NiAs-type titanium monosulfide by DFT-r2SCAN -> cell volume per atom 14.8 Å^3/atom; vs measured: volume = 15.18 Å³/atom (diffraction)
BaSr2V2O8 [#160] by revTPSS -> conduction-band effective mass 2.11 m_0
AlBNP [#25], (010) biaxial strain, ε = -3% by DFT-HSE06 -> average DOS within approximately ±0.2 eV of the Fermi level 0.134 states/eV per atom, average in-plane stress (tensile positive) -7.909 GPa
TiZnBi [I4/mmm] by OFR2 (remark: doubtful: it includes the strain energy of another functional's geometry) -> formation energy per atom -0.20 eV per atom
HfRuFe4 [F-43m] by DFT-PBEsol -> wavenumber of the lowest-lying optical phonon at the Brillouin zone centre (negative if imaginary) 131.8 cm^-1
selenium dioxide [#15] by rev-vdW-DF2 -> cell volume per atom 15.6 Å^3/atom; vs measured: SeO2 (P42/mbc): volume = 14.75 Å³/atom (286 K, diffraction)
LaAuGa2 [#166], (0001) biaxial strain, ε = -3% by MS-PBEl -> calculated band-gap energy 0.00 eV
Zr4CN3 [Pm-3m] by DFT-PBEsol (remark: without LO-TO splitting) -> maximum zone-center phonon frequency (no LO-TO splitting) 543 cm^-1
Ba2OsBiO6 [#148], under uniaxial strain of +1.5% in the [1-100] direction by MACE-MPA-0 (machine-learned potential) (remark: not the ground state) -> cell volume per atom 15.9 Å^3/atom
LiRu2B2 [#127] by r2SCAN+SOC -> cell volume per atom 9.6 Å^3/atom
Au2C [#194] by DFT (LDA) -> average DOS within approximately ±0.2 eV of the Fermi level 0.423 states/eV per atom
PtNi2Si [I4/mcm] by DFT-HSE06 (remark: doubtful: it includes the strain energy of another functional's geometry) -> formation energy per atom -0.53 eV per atom
zinc aluminum selenide [#111], under uniaxial strain of -0.75% in the [110] direction by DFT-PBEsol -> elastic strain energy 0.386 meV atom⁻¹, σ_uniaxial (tensile > 0) -0.658 GPa
NiSn [#194], under uniaxial strain of +0.75% in the [0001] direction by DFT-r2SCAN -> wavenumber of the lowest-lying optical phonon at the Brillouin zone centre (negative if imaginary) 134.7 cm^-1
Nb2AuC [#166], (10-10) biaxial strain, ε = +1.5% by DFT-r2SCAN -> calculated band-gap energy 0.00 eV
BiSbTe3 [#12] by HISS -> calculated band-gap energy 0.88 eV
ZrNi2P2 [#139] by MACE-MPA-0 (machine-learned potential) -> cell volume per atom 13.1 Å^3/atom
NaAgF2 [#11], +2% axial strain along [100] at fixed cross-section by G0W0+BSE -> ground-state direct-exciton binding energy 1.348 eV, excitation energy of the lowest-lying bright excitonic state 3.190 eV, n(589 nm) with excitonic effects 1.650
AuCuGa2O4 [#187], external pressure of 4 GPa by DFT-r2SCAN -> wavenumber of the lowest-lying optical phonon at the Brillouin zone centre (negative if imaginary) 47.60 cm^-1
MoPt2 [#71], (100) biaxial strain, ε = +1.6% by DFT-PBEsol -> cell volume per atom 15.2 Å^3/atom; vs measured: unstrained MoPt2 (Immm): volume = 15.06 Å³/atom (diffraction)
TlCdRhCl6 [#149], (10-10) biaxial strain, ε = -1% by optB88-vdW -> elastic strain energy 0.560 meV atom⁻¹, average in-plane stress (tensile positive) -0.274 GPa
calcium hexafluorotitanate [#148] by HSEsol -> calculated direct gap E_g,dir 7.000 eV
CsAuCdSe2 [#67], (001) biaxial strain, ε = +1.5% by DFT-HSE06 -> calculated direct gap E_g,dir 3.143 eV
Na2LiRhH6 [#164], (0001) biaxial strain, ε = -1.6% by DFT-r2SCAN -> cell volume per atom 11.2 Å^3/atom